First-principles data

1. orthorhombic Pd2Ge3 [Pnma]: HSE06 (remark: doubtful: it includes the strain energy of another functional's geometry) E_f -0.4 eV/atom
2. ThPbI2Br4 [Cc]: GGA-PBEsol E_f -1.4 eV/atom
3. orthorhombic Mg2Rh3In [Cmmm], neutral In vacancy (V_In), 54-atom cell, from the pure elements: r2SCAN+rVV10 (remark: doubtful: it includes the strain energy of another functional's geometry) formation energy E_f 4.2 eV
4. hexagonal Hf2IrAl3 [P63/mmc], neutral Al vacancy (V_Al), 36-atom cell, from the pure elements: r²SCAN formation energy E_f 2.8 eV
5. rhombohedral Ru3Te8 [R-3], P substitutional on Te (P_Te) (3-fold site), 1 in 24: HSE06 calculated largest gap near E_F 0.227 eV, calculated energy of the lowest unoccupied state relative to the highest occupied state 0.000 eV
6. monoclinic Sc4HfTiO10 [Cm], neutral Sc vacancy (V_Sc) (site 3 of 4), 48-atom cell: GGA-PBEsol total spin magnetic moment of the cell 2.952 μ_B, highest spin magnetic moment among all atomic sites 0.585 μ_B
7. orthorhombic Ag3InSn2 [Cmcm]: r²SCAN mean atomic volume 22 Å3/atom
8. tetragonal Co4Ga3Al [P4/mmm], (110)-oriented surface, 10.0 Å film: HISS (remark: doubtful: it includes the strain energy of another functional's geometry) E_surf 2.1 J m-2
9. tetragonal Mg4In4Sn [I4/mmm]: PBEsol+D3(BJ) (remark: doubtful: it includes the strain energy of another functional's geometry) E_f -0.1 eV/atom
10. trigonal Y5As3 [P-31m], Si substitutional on As (Si_As), 1 in 18: vdW-DF3-opt1 (remark: doubtful: it includes the strain energy of another functional's geometry) substitution energy E_sub 1.1 eV
11. orthorhombic InAu3Sn [Pmmn]: GGA-PBEsol minimum optical phonon frequency ω_min at the Γ point (imaginary modes negative) 32.31 cm⁻¹
12. hexagonal Y3Pd2Sn3 [P-62m], (10-10)-oriented surface, 6.5 Å film: HSE06 (remark: doubtful: it includes the strain energy of another functional's geometry) E_surf 1.3 J m-2
13. monoclinic Hf3Ti2S4Se6 [Cm], 2D sheet, 2 layers: r²SCAN conduction band minimum below the vacuum level 5.5 eV
14. rhombohedral Sn2Ge2STe3 [R3m], neutral Ge vacancy (V_Ge) (next to 3 S and 3 Te), 32-atom cell, from the pure elements: r2SCAN+rVV10 formation energy E_f 0.1 eV
15. monoclinic FrVTe2 [C2/c]: HSE06 unit cell dimension a 8.582 Å, b 13.89 Å, lattice parameter c 6.347 Å, lattice angle β of the conventional cell 111.6 °
16. γ-MoC, N substitutional on C (N_C), 1 in 18: GGA-PBEsol substitution energy E_sub -1.4 eV
17. SrLaCuSe3 [P21/m], (010) surface, 6.2 Å film: GGA-PBEsol IP 4.2 eV
18. tetragonal Hf3Ge2 [P4/mbm], La substitutional on Hf (La_Hf) (4-fold site), 1 in 18: r2SCAN+SOC (remark: doubtful: it includes the strain energy of another functional's geometry) substitution energy E_sub 2.2 eV
19. K2NiF4-type Ca2SiO4, Pt substitutional on Ca (Pt_Ca), 1 in 10: HSE06 calculated energy of the lowest unoccupied state relative to the highest occupied state 2.569 eV, total spin magnetic moment of the cell 2 μ_B, highest spin magnetic moment among all atomic sites 1.411 μ_B
20. monoclinic Cu2InSe2S [Cc], (010)-oriented surface, 5.9 Å film: HSE12s N(E) within ~0.2 eV of E_F 0.502 states/eV per atom
21. tetragonal Mg12PtIn3 [P4/mmm], neutral Pt self-interstitial (Pt_i), 32-atom cell, from the pure elements: AM05 (remark: doubtful: it includes the strain energy of another functional's geometry) formation energy E_f -0.4 eV
22. lithium niobate-type ZnGeO3, B substitutional on Ge (B_Ge), 1 in 8: r2SCAN+D3(BJ)-ATM substitution energy E_sub 1.1 eV
23. trigonal Zn16CS15 [P3m1]: r²SCAN (remark: doubtful: the moment doesn't fit the electron count, so bands are partly filled on this k-mesh) highest spin magnetic moment among all atomic sites 0.736 μ_B
24. tetragonal LaRuFeSi2 [I-4m2]: r2SCAN-L (remark: doubtful: it includes the strain energy of another functional's geometry) E_f -0.7 eV/atom
25. orthorhombic AgC4N3 [Ima2], 2D sheet, 1 layer: r2SCAN+D3(BJ) IP 6.0 eV
26. trigonal Sr3Ta2TiO9 [P-3m1], neutral antisite Ti on the Sr sublattice (Ti_Sr) (site 2 of 2), 45-atom cell, from the pure elements: MS-PBEl (remark: doubtful: it includes the strain energy of another functional's geometry) formation energy E_f 3.8 eV
27. hexagonal Hf3Au2CuAl3 [P-62m], (10-10)-oriented surface, 5.8 Å film: GGA-PBEsol WF 4.0 eV
28. orthorhombic Ti5Te [Cmmm]: r²SCAN mean atomic volume 18 Å3/atom
29. tetragonal Hf2Pd9Bi [P4/mmm], neutral interstitial C (C_i), 24-atom cell, from the pure elements: PET-OMAD-S (machine-learned potential) formation energy E_f 2.7 eV
30. BaUTe4 [C2/m]: GGA-PBEsol unit cell dimension a 15.91 Å, b 6.246 Å, lattice parameter c 10.20 Å, mass per unit volume 7.525 g cm⁻³, nearest-neighbor distance averaged over all atoms 3.097 Å, lattice angle β of the conventional cell 129.6 ° [experiment: b = 6.304 Å (100 K, X-ray diffraction, on the paper's own axes)]
31. orthorhombic YMoN3 [Cmcm]: HSE06 calculated largest gap near E_F 1.601 eV, calculated energy of the lowest unoccupied state relative to the highest occupied state 1.601 eV
32. orthorhombic EuIrSn2 [Cmcm], (001)-oriented surface, 11.2 Å film: GGA-PBEsol magnetic moment per atom 1.7 μB per atom